With r²SCAN, we obtain for monoclinic Rb2HOBr (P2_1/m, No. 11) (-1% uniaxial strain along [001]) an a of 6.964 Å, a b of 4.494 Å, a c-axis length of 8.837 Å, a ρ_calc of 3.382 g/cm³, a ⟨d_NN⟩ of 2.143 Å and a shortest Br–neighbor distance in the first coordination shell of 3.189 Å. In the lab, Rb2HOBr (P21/m) shows a = 6.918, b = 4.483, c = 8.85 Å (single crystal, single-crystal X-ray diffraction, on the paper's own axes).
Calculations on tetragonal NaBa4CuC2O10 (I-42m, No. 121) (at 12 GPa) with r²SCAN yield an a of 5.612 Å, a c-axis length of 14.79 Å, a ρ_calc of 5.848 g/cm³ and a ⟨d_NN⟩ of 1.774 Å.
Calculations on GaAl2N3 (Imm2) (+1.5% uniaxial strain along [001]) with r²SCAN yield an a of 3.106 Å, a b of 9.317 Å, a c-axis length of 4.475 Å, a ρ_calc of 4.250 g/cm³, a ⟨d_NN⟩ of 1.899 Å and a shortest Ga–neighbor distance in the first coordination shell of 1.951 Å.
With r²SCAN, we obtain for orthorhombic SrAl2O4 (Pnma, No. 62) (at 5 GPa) an a of 9.141 Å, a b of 2.886 Å, a c-axis length of 10.51 Å, a ρ_calc of 4.927 g/cm³, a ⟨d_NN⟩ of 1.985 Å and a shortest Sr–neighbor distance in the first coordination shell of 2.409 Å.
Calculations on BaMnZnF6 (P312) with HSE yield an a of 5.519 Å, a c-axis length of 5.546 Å, a ρ_calc of 4.218 g/cm³ and a ⟨d_NN⟩ of 2.119 Å.
Calculations on chalcopyrite ZnSiAs2 (I-42d, No. 122) (at 2 GPa) with r²SCAN yield an a of 5.560 Å, a c-axis length of 10.84 Å, a ρ_calc of 4.823 g/cm³, a ⟨d_NN⟩ of 2.368 Å, a shortest Si–neighbor distance in the first coordination shell of 2.348 Å and a distance from silicon to the furthest atom in its first coordination sphere of 2.348 Å. Measurements on ZnSiAs2 (I-42d) at ambient pressure find a = 5.61, c = 10.88 Å and a density of 4.69 g/cm³ (298 K, pycnometry).
Calculations on orthorhombic BaYCuS3 (Cmcm, No. 63) with r²SCAN yield an a of 4.012 Å, a b of 13.52 Å, a c-axis length of 10.24 Å, a ρ_calc of 4.614 g/cm³, a ⟨d_NN⟩ of 2.538 Å and a shortest Cu–neighbor distance in the first coordination shell of 2.327 Å.
Calculations on Nb2Ag (P4/nmm) with GGA-PBEsol yield an a of 3.321 Å, a c-axis length of 9.415 Å, a ρ_calc of 9.390 g/cm³, a ⟨d_NN⟩ of 2.811 Å and an average distance d_avg from Ag to the 9 nearest atoms of 2.838 Å.
With r²SCAN, we obtain for orthorhombic Ru2PtAl3 (Cmmm, No. 65) (at 1.5 GPa) an a of 4.179 Å, a b of 12.57 Å, a c-axis length of 3.056 Å, a ρ_calc of 9.889 g/cm³, a ⟨d_NN⟩ of 2.563 Å and a shortest Al–neighbor distance in the first coordination shell of 2.552 Å.
With r²SCAN, we obtain for Hf2GeAs3 (P-4m2) an a of 3.697 Å, a c-axis length of 8.174 Å, a ρ_calc of 9.729 g/cm³, a ⟨d_NN⟩ of 2.719 Å and an average distance d_avg from Ge to the 8 nearest atoms of 2.741 Å.
Calculations on tetragonal YLuV2Se8 (I-4, No. 82) (-0.75% biaxial strain in the (001) plane) with r²SCAN yield an a of 6.343 Å, a c-axis length of 14.68 Å, a ρ_calc of 5.607 g/cm³, a ⟨d_NN⟩ of 2.391 Å, a shortest V–neighbor distance in the first coordination shell of 2.286 Å and a distance from vanadium to the furthest atom in its first coordination sphere of 2.292 Å.
With HSE, we obtain for rhombohedral YTlTe2 (R-3m, No. 166) an a of 4.443 Å, a c-axis length of 24.50 Å, a ρ_calc of 6.526 g/cm³, a ⟨d_NN⟩ of 3.191 Å and an average distance d_avg from Y to the 6 nearest atoms of 3.096 Å. When it is measured, a = 4.47, c = 24.32 Å (α-NaFeO2 type) and the density is 6.49 g/cm³ (α-NaFeO2 type, X-ray density).
Calculations on monoclinic MgAu2F8 (C2/m, No. 12) with r2SCAN+rVV10 yield an a of 8.842 Å, a b of 6.432 Å, a ρ_calc of 6.416 g/cm³, a ⟨d_NN⟩ of 1.934 Å and a lattice angle β of the conventional cell of 102.7 degrees.
With r²SCAN, we obtain for Au3In (Pmmn) an a of 4.693 Å, a b of 6.021 Å, a c-axis length of 5.211 Å, a ρ_calc of 15.92 g/cm³, a ⟨d_NN⟩ of 2.912 Å and a shortest In–neighbor distance in the first coordination shell of 2.910 Å. Experimentally, it has a = 4.746, b = 5.864, c = 5.168 Å (diffraction, on the paper's own axes).
Calculations on cubic Ir7Rh (Fm-3m, No. 225) with r²SCAN yield an a of 7.677 Å, a ρ_calc of 21.27 g/cm³ and a ⟨d_NN⟩ of 2.714 Å.
With r2SCAN+D3(BJ), we obtain for monoclinic SiAs (at 1.5 GPa) an a of 15.61 Å, a b of 3.653 Å, a c-axis length of 9.372 Å, a ρ_calc of 3.971 g/cm³, a ⟨d_NN⟩ of 2.342 Å and a shortest As–neighbor distance in the first coordination shell of 2.359 Å. In experiments on SiAs (C2/m), b = 3.668, c = 9.529 Å (X-ray diffraction, on the paper's own axes). In experiments on SiAs (C2/m) at ambient pressure, the density is 3.76 g/cm³.
With HSE, we obtain for trigonal LaYCN2O2 (P3m1, No. 156) (at 15 GPa) an a of 3.712 Å, a c-axis length of 8.045 Å, a ρ_calc of 5.185 g/cm³, a ⟨d_NN⟩ of 1.789 Å, a shortest N–neighbor distance in the first coordination shell of 1.211 Å and a distance from nitrogen to the furthest atom in its first coordination sphere of 1.214 Å.
Calculations on monoclinic Mg2C3 (C2/m, No. 12) with GGA-PBEsol yield an a of 4.798 Å, a b of 4.655 Å, a c-axis length of 4.978 Å, a ρ_calc of 2.607 g/cm³, a ⟨d_NN⟩ of 1.690 Å and a lattice angle β of the conventional cell of 104.0 degrees. When it is measured, a = 4.831, b = 4.7 Å (synchrotron powder X-ray diffraction, on the paper's own axes) and the density is 2.58 g/cm³ (β, monoclinic).
With r²SCAN, we obtain for CaCo2Si2 (I4/mmm) (+1% uniaxial strain along [110]) an a of 3.883 Å, a c-axis length of 9.847 Å, a ρ_calc of 4.789 g/cm³, a ⟨d_NN⟩ of 2.409 Å, a shortest Co–neighbor distance in the first coordination shell of 2.254 Å and a distance from cobalt to the furthest atom in its first coordination sphere of 2.254 Å. Measurements on unstrained CaCo2Si2 (I4/mmm) find a = 3.916, c = 9.918 Å (X-ray diffraction).
With r2SCAN+D3(BJ), we obtain for trigonal WMo2S5Te (P3m1, No. 156) (+1% biaxial strain in the (0001) plane) an a of 3.258 Å, a c-axis length of 18.80 Å, a ρ_calc of 6.379 g/cm³, a ⟨d_NN⟩ of 2.448 Å, a shortest Mo–neighbor distance in the first coordination shell of 2.400 Å and a distance from molybdenum to the furthest atom in its first coordination sphere of 2.696 Å.
With r²SCAN, we obtain for Sr3TiAl2O9 (P-3m1) an a of 5.419 Å, a c-axis length of 6.647 Å, a ρ_calc of 4.997 g/cm³, a ⟨d_NN⟩ of 2.065 Å, a shortest Al–neighbor distance in the first coordination shell of 1.898 Å and a distance from aluminum to the furthest atom in its first coordination sphere of 1.904 Å.
With r2SCAN+D3(BJ), we obtain for Hf2SnS2Se4 (P3m1) (+1.5% biaxial strain in the (0001) plane) an a of 3.785 Å, a c-axis length of 18.20 Å, a ρ_calc of 6.294 g/cm³, a ⟨d_NN⟩ of 2.639 Å, a shortest Sn–neighbor distance in the first coordination shell of 2.610 Å and a distance from tin to the furthest atom in its first coordination sphere of 2.696 Å.
With r²SCAN, we obtain for tetragonal TaPd2Al (P4/mmm, No. 123) (-1% biaxial strain in the (001) plane) an a of 2.857 Å, a c-axis length of 7.322 Å, a ρ_calc of 11.69 g/cm³, a ⟨d_NN⟩ of 2.660 Å, a shortest Al–neighbor distance in the first coordination shell of 2.595 Å and a distance from aluminum to the furthest atom in its first coordination sphere of 2.857 Å.
With HSE, we obtain for InAl5AsSb5 (P3m1) (at 1.5 GPa) an a of 4.320 Å, a c-axis length of 21.12 Å, a ρ_calc of 4.541 g/cm³, a ⟨d_NN⟩ of 2.611 Å, a shortest Al–neighbor distance in the first coordination shell of 2.439 Å and a distance from aluminum to the furthest atom in its first coordination sphere of 2.649 Å.
Calculations on tetragonal BaYF5 (P4/mmm, No. 123) with r²SCAN yield an a of 3.859 Å, a c-axis length of 6.627 Å, a ρ_calc of 5.405 g/cm³, a ⟨d_NN⟩ of 2.417 Å, a shortest F–neighbor distance in the first coordination shell of 2.293 Å and a distance from fluorine to the furthest atom in its first coordination sphere of 2.834 Å.
Calculations on chalcopyrite ZnGeAs2 (I-42d) (+2.4% biaxial strain in the (110) plane) with r²SCAN yield an a of 5.709 Å, a c-axis length of 11.47 Å, a ρ_calc of 5.117 g/cm³, a ⟨d_NN⟩ of 2.460 Å, a shortest Ge–neighbor distance in the first coordination shell of 2.459 Å and a distance from germanium to the furthest atom in its first coordination sphere of 2.484 Å. In the lab, unstrained ZnGeAs2 (chalcopyrite, I-42d) shows a = 5.672, c = 11.153 Å (298 K) and a density of 5.32 g/cm³.
With r²SCAN, we obtain for orthorhombic In4NP3 (Pmm2, No. 25) an a of 4.011 Å, a b of 8.091 Å, a c-axis length of 5.625 Å, a ρ_calc of 5.150 g/cm³ and a ⟨d_NN⟩ of 2.368 Å.
Calculations on 2H-ZnSe (at 3 GPa) with GGA-PBEsol yield an a of 3.923 Å, a c-axis length of 6.455 Å, a ρ_calc of 5.573 g/cm³, a ⟨d_NN⟩ of 2.408 Å, a shortest Zn–neighbor distance in the first coordination shell of 2.408 Å and a distance from zinc to the furthest atom in its first coordination sphere of 2.411 Å. When ZnSe (wurtzite, P63mc) at ambient pressure is measured, a = 4.003, c = 6.54 Å and the density is 5.26 g/cm³ (300 K).
With r²SCAN, we obtain for orthorhombic CsPbBr3 (+2.4% uniaxial strain along [100]) an a of 10.09 Å, a b of 4.576 Å, a c-axis length of 16.82 Å, a ρ_calc of 4.960 g/cm³, a ⟨d_NN⟩ of 3.119 Å and a shortest Pb–neighbor distance in the first coordination shell of 2.866 Å. When CsPbBr3 (orthorhombic perovskite, Pnma) is measured, a = 8.206, b = 8.258, c = 11.757 Å (300 K, Pbnm setting, powder XRD, on the paper's own axes). When unstrained CsPbBr3 (orthorhombic, Pnma) is measured, the density is 4.87 g/cm³ (300 K).
With r²SCAN, we obtain for TaGe2 (P6222) an a of 4.971 Å, a c-axis length of 6.741 Å, a ρ_calc of 11.27 g/cm³, a ⟨d_NN⟩ of 2.659 Å and a shortest distance between tantalum and a neighbouring atom of 2.673 Å. Experiment gives it a = 4.948 Å (CrSi2 type) and a density of 11.28 g/cm³ (CrSi2 type, pycnometric).
With r²SCAN, we obtain for β-MoB (Cmcm) (+1% biaxial strain in the (010) plane) an a of 3.178 Å, a b of 8.431 Å, a c-axis length of 3.113 Å, a ρ_calc of 8.502 g/cm³, a ⟨d_NN⟩ of 2.096 Å and a shortest B–neighbor distance in the first coordination shell of 1.859 Å. When MoB (Cmcm) is measured, a = 3.142, b = 8.496, c = 3.072 Å (on the paper's own axes). When unstrained MoB (β, orthorhombic, Cmcm) is measured, the density is 8.5 g/cm³.
Calculations on cubic Hf3Sn (Pm-3n, No. 223) with r²SCAN yield an a of 5.569 Å, a ρ_calc of 12.58 g/cm³, a ⟨d_NN⟩ of 2.867 Å and an average distance d_avg from Hf to the 14 nearest atoms of 3.236 Å.